First-principles data

According to PBEsol+D3(BJ), P at the O position (P$_\text{O}$) in a sheet of SnO$_{2}$ (7.14% P) (remark: doubtful) has an E$_{vac}$ − E$_{CBM}$ of 6.59 eV.
According to revTPSS, GeS in R3m, #160 has a calculated largest gap near E$_{F}$ of 0.246 eV and a calculated energy separation between the highest filled and lowest empty states of 0.246 eV. Experimentally, GeS (orthorhombic layered alpha-GeS, Pnma) has a band gap of 1.56 eV (300 K, optical absorption).
At the HSE06 hybrid DFT level, As at the S position (As$_\text{S}$) (site 1 of 3) in HfZrS$_{3}$Se in P3m1, #156 (1 in 12) (remark: doubtful) shows a total spin moment m$_{s}$ of the cell of 0.500 μ_B and a maximum atom-resolved spin moment of 0.148 μ_B.
According to DFT (PBE), a neutral vacant Ge site (Vac$_\text{Ge}$) (site 1 of 6) in ordered Si$_{0.5}$Ge$_{0.5}$ in P1, #1 (24-atom cell) (remark: doubtful: the cell, or its vacuum, may be too small for this result) has a calculated energy separation between the highest filled and lowest empty states of 0.140 eV.
According to PET-OMat-S+D3(BJ) (machine-learned potential), Cd$_{6}$Mg$_{5}$HgS$_{6}$Te$_{6}$ in P31m, #157 has a K$_{0}$ of 44 GPa.
At the SevenNet-l3i5 (machine-learned potential) level, HfGeO4 in Cmmm shows a volume of 11.2 Å3/atom. As measured, HfGeO4 (I41/a) has a volume of 10.34 Å³/atom (diffraction).
According to BLYP, BeSnP2 in I-42d has a calculated E$_{g}$^dir of 1.211 eV.
According to DFT (PBE), ZnCdS2 in P-4m2 has a density of 4.371 g/cm^3, a nearest-neighbor distance averaged over all atoms of 2.422 Å, a mean interatomic distance between zinc and its 4 nearest neighbouring atoms of 2.380 Å and a mean interatomic distance between cadmium and its 4 nearest neighbouring atoms of 2.551 Å.
At the DFT-LDA level, a 2D sheet of NiIBr shows a maximum atom-resolved spin moment of 1.179 μ_B.
According to DFT-LDA, ordered Cd$_{0.2}$Zn$_{0.8}$Te in Cm, #8 has a calculated band gap of 0.76 eV.
At the AM05 level, the (010) surface of Mn2PAs in Pmc21 (5.9 Å film) shows an average DOS within approximately ±0.2 eV of the Fermi level of 0.846 states/eV per atom, a spin polarisation near the Fermi level of 9.27 % and a maximum atom-resolved spin moment of 2.874 μ_B.
According to r2SCAN meta-GGA, Sc$_{3}$In$_{2}$GaN$_{6}$ (100) in C2/m, #12 (4.8 Å film) has an E$_{surf}$ of 2.23 J/m2.